DFT results

When AlB2-type HfB2 (P6/mmm) is calculated with PBE, the volume is 9.9 Å³ per atom. In experiments on it, the volume is 9.90 Å³/atom (diffraction).